BaAu2O2 in I4_1/amd, No. 141 | r²SCAN | volume: 19.2 A^3/atom
LaWO4 in Cmc2_1, No. 36 | r²SCAN | volume: 13.6 A^3/atom
Sr7HgO8 in Fm-3m | r²SCAN | volume: 16.8 A^3/atom
GdTiTaO6 in P212121 | r²SCAN | volume: 11.9 A^3/atom
KSr2Si2PN6 in P2_1/c, No. 14 | r²SCAN | volume: 13.9 A^3/atom
Ta3C2 in R-3, No. 148 | r²SCAN | volume: 12.8 A^3/atom
Ti4C3N in C2/m | r²SCAN | volume: 10.0 A^3/atom
Na2LaNiGa2Al19O35 in P-1, No. 2 | r²SCAN | volume: 10.3 A^3/atom
Hg2Co12Si16O41Cl8 in Cm, No. 8 | r2SCAN+U+rVV10 | volume: 17.4 A^3/atom
Ti3Ag2Al4 in P-3m1, No. 164 | r²SCAN | volume: 16.3 A^3/atom
LiAlNb2Se4Cl3 in R3, No. 146 | optB86b-vdW | volume: 23.9 A^3/atom
K4Zr3Se6 in R-3m, No. 166 | r2SCAN+rVV10 | volume: 27.4 A^3/atom
CsIn2GaTh3Te3 in Immm, No. 71 | r2SCAN+rVV10 | volume: 34.3 A^3/atom
Ca2Ru2Al2B in I4/mmm, No. 139 | GGA-PBEsol | volume: 18.9 A^3/atom
Ag3In4O8 in P2/m | r²SCAN | volume: 15.5 A^3/atom
KBa3Hf3O8F3 in P4/nmm, No. 129, no spin | r2SCAN+rVV10 | volume: 14.9 A^3/atom
ScRu2 in Fd-3m, No. 227 | r²SCAN | volume: 16.2 A^3/atom
Na2ZnSiO4 in Pc, No. 7 | r2SCAN+rVV10 | volume: 12.3 A^3/atom [experiment: volume = 12.51 Å³/atom (diffraction)]
Li4CoFe3O8 in Pmma, No. 51 | r2SCAN+U | volume: 9.1 A^3/atom
MnFeB in Fmmm, No. 69 | revTPSS | volume: 8.8 A^3/atom
Cd2Sn7Te10 in R3m | r²SCAN | volume: 33.5 A^3/atom
Ag2TiS3 in P31m, No. 157 | r2SCAN+rVV10 | volume: 19.6 A^3/atom
BaLaScO4 in Pnma, No. 62 | HSE | volume: 15.4 A^3/atom
Na4CuAgBi2 in C2/m, No. 12 | r2SCAN+rVV10 | volume: 25.7 A^3/atom